Simulation summary

When Ni₃Cu₃Sn₂ [Pm] is calculated with RPBE (remark: doubtful: it includes the strain energy of another functional's geometry), the formation energy is 0.01 eV per atom.
When cubic BaTiO₃ [Pm-3m] is calculated with GW (G0W0 from PBE), the theoretical smallest direct gap is 3.186 eV. As measured, it has a band gap of 3.41 eV (thermal gap from high-temperature equilibrium conductivity (above 600 C), conductivity minimum vs PO2).
We ran DFT (r2SCAN) on Ga₃Al₃As₂Sb₄ [Cm] and found that its volume is 26.9 Å³ per atom.
We ran PET-MAD-S 1.6 (machine-learned potential) on NbW₂Mo₃ [C2/m] and found that its volume is 16.1 Å³ per atom.
When SrGeO3 [R32] is calculated with DFT (r2SCAN), the volume is 12.7 Å³ per atom. When SrGeO3 (C2/c) is measured, the volume is 15.91 Å³/atom (293 K, diffraction).
We ran DFT (PBEsol) on MgZnSi₂O₆ [R3] and found that its theoretical band gap is 4.57 eV.
We ran HSE06@PBE on a sheet of GeS and found that its ionization energy is 4.69 eV.
When HfSi₃C₂Ge₂ [P3m1] is calculated with DFT (LDA), the formation energy is 0.19 eV per atom.